HSE06 run on BaSrV4Mo2O16 in C2/m finished: calculated band gap = 0.53 eV
PBEsol run on SnSr₂O₄ in P4₂/ncm, Pb_Sn, substituted fraction x = 1/4 finished: energy of substitution = 2.88 eV
HSE06 run on Ti₂Hf₃S₄Se₆, V_Ti× (next to 4 S and 2 Se) in a sheet, 30-atom supercell, referenced to the pure elements (remark: doubtful: it includes the strain energy of another functional's geometry) finished: energy of formation = 6.71 eV
rMS-RPBEl run on CoAuF₆ in P1̄, 2D form, 3 monolayers finished: maximum spin magnetic moment on a single atom = 3.085 Bohr magnetons
HSE06 run on SnLa₂SrO₆ in P2₁/c, (001) facet, 12.0 Å thin film finished: valence band maximum below the vacuum level = 5.87 eV
PBEsol run on GeSiC in P3̄m1, Si_Ge×, periodic cell with 24 atoms finished: mean density of states in a window of roughly ±0.4 eV centred on EF = 0.141 states/eV per atom
PBEsol run on Al₂Ca₂SiGeO₈F₂ in C2 finished: formation enthalpy = -3.00 eV atom⁻¹
PBEsol run on Co₇Cr in Fm3̄m, V_Cr×, periodic cell with 32 atoms (remark: doubtful) finished: mean density of states in a window of roughly ±0.4 eV centred on EF = 1.343 states/eV per atom, spin polarization around the Fermi energy = -41.89 %, total spin moment ms of the cell = 33.43 Bohr magnetons, maximum spin magnetic moment on a single atom = 1.701 Bohr magnetons
EAM (force field) run on AlCuNiTi in F4̄3m, (110) facet, 4.2 Å thin film finished: surface energy σ = 1.40 J m⁻²
SevenNet-0 (machine-learned potential) run on HfCaLi₂F₈ in I4̄, O_F (next to 1 Hf and 1 Li), substituted fraction x = 1/32 finished: energy of substitution = 3.65 eV
PBEsol run on Ga₇P₂As₂Sb₃ in P1, Al_Ga (next to 4 Sb), substituted fraction x = 1/14 finished: calculated energy gap between occupied and unoccupied states = 0.000 eV
HSE06 run on FeSi-type RuSi in P2₁3, Te_Si, substituted fraction x = 1/16 finished: calculated width of the largest electronic gap close to EF = 0.389 eV, calculated energy gap between occupied and unoccupied states = 0.000 eV [experiment: undoped RuSi (P213): band gap = 0.31 eV (activated resistivity)]
vdW-DF2 run on BiInS₂ in Cm finished: calculated band gap = 0.82 eV
PBEsol run on Zn₂Ni₉Ti in P4/mmm, V_Ni× (site 3 of 4), 48-atom supercell, referenced to the pure elements finished: energy of formation = 1.57 eV
PBEsol run on AlPtRuTi in P4mm, (110) facet, 8.9 Å thin film finished: calculated band gap = 0.00 eV
optPBE-vdW run on HgAu₂SiSTe₂Se in Cm finished: volume per atom = 28.5 A^3/atom
r²SCAN run on PdCoZr₄ in P4/mcc, (101) facet, 8.2 Å thin film finished: electron work function = 3.50 eV
HISS run on WTiB₂ in Pmc2₁, (010) facet, 9.0 Å thin film finished: electron work function = 4.42 eV
PBEsol run on AgYTe₂ in P4̄2₁m finished: C44 = 29.14 GPa, Hill-averaged Poisson ratio = 0.283, isotropic aggregate VP = 3.392 km/s, polycrystalline transverse sound velocity = 1.867 km/s, Debye temperature ΘD from the average sound velocity = 204.1 K
LDA run on MgVO3 in Cmcm (remark: doubtful: it includes the strain energy of another functional's geometry) finished: formation enthalpy = -2.69 eV atom⁻¹
HSE06 run on MoPd7 in Fmmm, Zn substituting for Pd (next to 2 Mo and 10 Pd), 1 in 28 (remark: doubtful: it includes the strain energy of another functional's geometry) finished: energy of substitution = -0.69 eV
r²SCAN run on InY₃Mg₂ in P3̄m1, (101̄0) facet, 9.1 Å thin film finished: mean nearest-neighbour (NN) spacing = 3.201 angstrom, distance between the top and bottom atomic planes of the slab = 7.651 angstrom, minimum distance between any two atoms = 3.185 angstrom
r²SCAN run on Sn₈PtPd₃ in Pm3̄m (remark: doubtful) finished: mean density of states in a window of roughly ±0.4 eV centred on EF = 0.392 states/eV per atom
r²SCAN run on AlGa₆N₇ in R3m finished: formation enthalpy = -0.78 eV atom⁻¹